- ordered W<sub>0.5</sub>Mo<sub>0.5</sub>C in Amm2, #38: WC density of states within about 0.2 eV of the Fermi level 0.191 states/eV per atom
- Al<sub>3</sub>PtRu<sub>2</sub> in Cmmm, #65, at a pressure of 4.5 GPa: DFT-HSE06 volume 13.1 Å³/atom
- BaAsH in P2<sub>1</sub>/m, #11: PBEsol+D3 volume 24.5 Å³/atom
- Pd2AlIn3 in Pn-3m: DFT-PBEsol bulk modulus 97 GPa
- NbIrCo2 in P4/mmm, +1.6% biaxial strain in the (110) plane, other dimensions held: HSEsol (remark: without LO-TO splitting) highest zone-center phonon frequency 257 cm-1
- WV<sub>4</sub>Nb in F-43m, #216: DFT-r2SCAN density 9.135 g/cm³, mean distance to the nearest neighbour 2.633 Å, lattice constant a 7.043 Å, mean distance from the Nb site to its 16 nearest neighbours 2.952 Å
- NiIr<sub>2</sub>Zr in P4/mmm, #123: BEEF-vdW resistivity times mean free path, ρλ (in the basal plane) 7.967 10⁻¹⁶ Ω m², resistivity times mean free path, ρλ (along c) 11.24 10⁻¹⁶ Ω m²
- WGe<sub>2</sub> in I4/mmm, #139: PET-MAD-S 1.6 (machine-learned potential) volume 15.0 Å³/atom
- LaAcK<sub>2</sub>Te<sub>4</sub> in P2/m, #10: MACE-MPA-0 (machine-learned potential) (remark: without LO-TO splitting) highest zone-center phonon frequency 128 cm-1
- GaNiIr<sub>2</sub> in P4/mmm, #123: DFT-HSE06 bulk modulus 280 GPa
- Sr4BaO5 in I4/mmm: optB88-vdW hole mass (harmonic mean over directions) 0.868 m_e
- YLaAl<sub>4</sub> in F-43m, #216: DFT (LDA) formation energy -0.51 eV/atom
- Bi<sub>2</sub>In<sub>5</sub>YO<sub>14</sub> in C2/m, #12: DFT-PBEsol (remark: doubtful: the cell and its end members may not have kept one structure) energy of mixing from Y3BiO7 and In3BiO7 in the Cmcm structure -13.14 meV/atom
- ordered MgSe<sub>0.25</sub>Te<sub>0.75</sub> in R3m, #160: DFT-PBEsol volume 31.5 Å³/atom
- Sc<sub>2</sub>MgO<sub>4</sub> in Cmce, #64: optB88-vdW (remark: doubtful) hole mass (harmonic mean over directions) 2.134 m_e
- Sc4Se3SCl4 in Fmm2, -1% biaxial strain in the (001) plane: r²SCAN+D3(BJ) volume 23.8 Å³/atom
- InSbS<sub>4</sub> in P2/m, #10, -0.5% [010] uniaxial strain: rVV10 volume 23.4 Å³/atom
- ordered Cs<sub>0.5</sub>Rb<sub>0.5</sub>AuIF<sub>2</sub> in Cm, #8: DFT-PBEsol lowest optical phonon at the zone centre (negative if imaginary) 18.04 cm⁻¹
- MoIr3 in P63/mmc: DFT-HSE06 volume 14.1 Å³/atom; vs lab value: volume 14.29 Å³/atom (diffraction)
- TiMg<sub>6</sub>O<sub>8</sub> in Fm-3m, #225: DSH calculated band gap 7.68 eV
- ordered RbInSi<sub>0.5</sub>Ge<sub>1.5</sub>O<sub>6</sub> in P1, #1: SevenNet-0 (machine-learned potential) lowest optical phonon at the zone centre (negative if imaginary) 57.24 cm⁻¹
- Pd2AuSn2 in P-3m1: AM05 density of states within about 0.2 eV of the Fermi level 0.288 states/eV per atom
- FeCo4 in R-3m, on the lattice of IrCo4: DFT-r2SCAN lowest optical phonon at the zone centre (negative if imaginary) 46.53 cm⁻¹
- MgCd3SSe3 in R3m: DFT-r2SCAN calculated smallest direct gap 1.395 eV